Formula; Symmetry; Case; Method; Remark; Result; measured
monoclinic MnCr2S4; C2/m; -; CHGNet 0.3.0 (machine-learned potential); -; atomic volume 17.6 Å3/atom; MnCr2S4 (Fd-3m): volume = 18.45 Å³/atom (diffraction)
InTe-II; -; 4 GPa; AM05; without LO-TO splitting; highest Γ-point phonon frequency 110 cm^-1; -
clinoenstatite (MgSiO3); P21/c; +3.6% uniaxial strain along [100]; DFT-PBEsol; -; atomic volume 10.6 Å3/atom; unstrained MgSiO3 (P21/c): volume = 10.46 Å³/atom (diffraction)
Ga2TeSe; R3m; -; PBE+D3(BJ); -; atomic volume 27.0 Å3/atom; -
rhombohedral MgCo4O5; R3m; -; MACE-MPA-0 (machine-learned potential); -; frequency of the lowest Γ-point optical mode (negative values denote imaginary frequencies) 62.39 cm^-1; -
rhombohedral GeSi13; R3m; -; DFT-PBEsol; -; formation energy from the elements 0.00 eV atom⁻¹; -
hexagonal ordered In0.5Ga0.5N; P6_3mc; 6 GPa; SevenNet-0 (machine-learned potential); -; atomic volume 12.6 Å3/atom; -
scheelite-type LuVO4; -; -; rSCAN; doubtful: it includes the strain energy of another functional's geometry; formation energy from the elements -3.25 eV atom⁻¹; -
trigonal ordered Ga0.625Al0.375N; P3m1; -; r2SCAN+SOC; -; atomic volume 11.0 Å3/atom; -
D023 HfAl3; I4/mmm; (110) biaxial strain, ε = +2%; PET-OMat-S (machine-learned potential); -; atomic volume 17.7 Å3/atom; -
MgCd2Zn2S5; R3m; at 2 GPa; DFT-PBE; -; mh* (harmonic average over directions) 0.473 m0; -
tetragonal TlInI2; P4/mmm; -; DFT-PBEsol; doubtful; mh* (harmonic average over directions) 0.242 m0; -
orthorhombic PbZrO3; Amm2; uniaxial strain ∥ [010]: +2%; DFT-PBEsol; -; mh* (harmonic average over directions) 0.569 m0; -
tetragonal KScHf2O6; I-42m; -; DFT (r2SCAN); -; atomic volume 12.6 Å3/atom; -
monoclinic TaV2ReS8; P2/m; -; r2SCAN+D3(BJ); -; density of states N(E) averaged over approximately EF ± 0.4 eV 0.561 states/eV per atom; -
hexagonal IrPd3; P-6m2; 2 GPa; DFT (LDA); -; atomic volume 13.9 Å3/atom; -
trigonal TaTi2C2N; P-3m1; -; PET-OMAD-S (machine-learned potential); -; atomic volume 10.1 Å3/atom; -
monoclinic BaPbZr2O6; Pm; -; DFT (LDA); -; electron effective mass 0.68 m0; -
HfMoSe4; P-3m1; -; PET-MAD-S 1.6 (machine-learned potential); doubtful: it includes the strain energy of another functional's geometry; formation energy from the elements -0.97 eV atom⁻¹; -
trigonal GeSSe; P3m1; -; r2SCAN+rVV10; without LO-TO splitting; highest Γ-point phonon frequency 386 cm^-1; -
B-alpha CsSnI3; -; -; vdW-DF-cx; -; "shear modulus (VRH average) 8.97 GPa; E_Hill 23.10 GPa; elastic stiffness coefficient c11 45.97 GPa; elastic stiffness coefficient c12 4.25 GPa; elastic stiffness coefficient c44 4.68 GPa"; -
hexagonal Ta2VN3; P-62m; -; MACE-MPA-0 (machine-learned potential); -; frequency of the lowest Γ-point optical mode (negative values denote imaginary frequencies) 69.76 cm^-1; -
monoclinic Ca2FeIn2O6; C2/m; -; PBE+U; -; formation energy from the elements -2.19 eV atom⁻¹; -
3C-SiC; F-43m; -; PET-MAD-S 1.6 (machine-learned potential); -; E − E(R3m) -2.29 meV/atom; -